triclinic Ca5Ge3O11 [P-1], Sn-for-Ge substitution (site 2 of 3), 1 in 6 / DFT-PBEsol / calculated widest gap near the Fermi level 3.043 eV / calculated gap between filled and empty levels 3.043 eV
K2InGaS4 [Pc] / MACE-MPA-0 (machine-learned potential) / transverse speed of sound in a polycrystal 2.171 km/s / elastic Debye temperature 236.5 K
PtNi2Ga [I-4m2], (100) surface, 5.6 Å film / DFT-PBEsol / work function 5.00 eV
tetragonal ZnPd2Ta(1 1 0) surface [P4/mmm], 6.0 Å film / DFT-HSE06 (remark: doubtful: it includes the strain energy of another functional's geometry) / surface energy 1.91 J/m2
rhombohedral Ga4NiPd2Ca [R-3m] / DFT-r2SCAN (remark: without LO-TO splitting) / highest zone-center phonon frequency 203 cm-1
Tl2MnCl2Br4 [I4/mmm], (101) surface, 17.1 Å film / DFT-r2SCAN / surface energy 0.08 J/m2
hexagonal Sn4Hf5 [P63/mcm], Bi-for-Sn substitution (8-fold site), 1 in 16 / DFT-r2SCAN / lattice constant a 8.734 Å / lattice constant c 5.912 Å / mean distance from the doped site to its 8 nearest neighbours 2.929 Å / change in volume per atom 0.579 %
orthorhombic Cr4N [Fdd2] / DFT-r2SCAN / volume 10.3 Å³/atom
orthorhombic PdNbSi [Pnma], Pt-for-Pd substitution, 1 in 8 / DFT-PBEsol / substitution energy -0.36 eV
IrCu3 [P63/mmc], neutral Ir vacancy, 24-atom cell, Cu-rich / MACE-MPA-0 (machine-learned potential) / formation energy 0.77 eV
gupeiite (triiron silicide), As-for-Fe substitution (next to 4 Fe and 4 Si), 1 in 24 / DFT (LDA) (remark: doubtful: it includes the strain energy of another functional's geometry) / substitution energy 2.84 eV
hexagonal Hf3O [P6322] / DFT-r2SCAN / density 13.48 g/cm³ / mean distance to the nearest neighbour 2.238 Å / lattice constant a 5.555 Å / lattice constant c 5.083 Å / mean distance from Hf to its 2 nearest neighbours 2.238 Å
monoclinic ordered Hf1.5Ti0.5V3Mo2 [Cm] / DFT-HSE06 / density of states within about 0.4 eV of the Fermi level 0.871 states/eV per atom
orthorhombic ZnMg2Si [Amm2] / MS-PBEl / density of states within about 0.2 eV of the Fermi level 0.271 states/eV per atom / mean Fermi velocity 8.953 10⁵ m/s
monoclinic scandium niobate(1 1 0) surface [C2/m], 7.4 Å film / HISS+SOC / calculated band gap 6.12 eV; vs measured: ScNbO4 (P2/c): optical gap 4.8 eV (from a fit with excitons, not a Tauc plot, at room temperature, by diffuse reflectance, on a powder)
cubic Mn2NbHf(1 1 0) surface [Fm-3m], 4.3 Å film / HISS (remark: doubtful) / work function 4.05 eV
monoclinic GaCaLiN2 [P21/c] / HSE12 / calculated widest gap near the Fermi level 3.909 eV / calculated gap between filled and empty levels 3.909 eV
kesterite CZTS, Se-for-Sn substitution, 1 in 5 / DFT-HSE06 / calculated widest gap near the Fermi level 1.554 eV / calculated gap between filled and empty levels 1.554 eV
orthorhombic In3Mg4 [Immm] / DFT-PBEsol / density of states within about 0.2 eV of the Fermi level 0.400 states/eV per atom
triclinic Cu8BaP4(1 0 0) surface [P-1], 5.0 Å film / DFT-PBEsol / calculated band gap 0.00 eV
tetragonal MoNb2Ge2 [P4/mbm] / DFT-PBEsol / calculated band gap 0.00 eV
monoclinic Al6AsSb5(1 0 0) surface [C2], 12.9 Å film / DFT (LDA) / electron affinity 4.42 eV
tetragonal CaKAs [P4/nmm], neutral K vacancy, 24-atom cell / AM05 / net spin moment of the cell 0.992 μB / largest spin moment on one atom 0.381 μB
tetragonal In3Zr(1 0 0) surface [I4/mmm], 4.2 Å film / DFT-r2SCAN / surface energy 1.17 J/m2
monoclinic Ni2HfTe3(1 1 0) surface [C2/m], 11.2 Å film / optPBE-vdW / density of states within about 0.2 eV of the Fermi level 0.642 states/eV per atom
tetragonal Ni2PdFe2Mn [P4mm] / DFT-PBEsol / transverse speed of sound in a polycrystal 3.022 km/s / elastic Debye temperature 439.9 K
hexagonal Fe3W2P [P63/mmc] / DFT-HSE06 / density of states within about 0.4 eV of the Fermi level 0.312 states/eV per atom / spin polarisation near the Fermi level -3.50 % / largest spin moment on one atom 2.949 μB
tetragonal PdKRb2F6 [I4/m], neutral F self-interstitial, 30-atom cell, from the pure elements / SevenNet-l3i5 (machine-learned potential) / formation energy -1.09 eV
rhombohedral ordered Sc0.6In0.2Ga0.2N [R3m], Sn-for-In substitution, 1 in 4 / r2SCAN+D3(BJ)-ATM+SOC / calculated widest gap near the Fermi level 0.961 eV / calculated gap between filled and empty levels 0.000 eV
tetragonal SnNbY(1 0 0) surface [P4/nmm], 6.2 Å film / DFT-r2SCAN (remark: doubtful) / density of states within about 0.2 eV of the Fermi level 1.147 states/eV per atom
tetragonal gold(III) phosphate [I-4] / MACE-MPA-0 (machine-learned potential) / volume 13.5 Å³/atom
tetragonal SnHfO4 [P-421m] / DFT-PBEsol / calculated widest gap near the Fermi level 2.566 eV / calculated gap between filled and empty levels 2.566 eV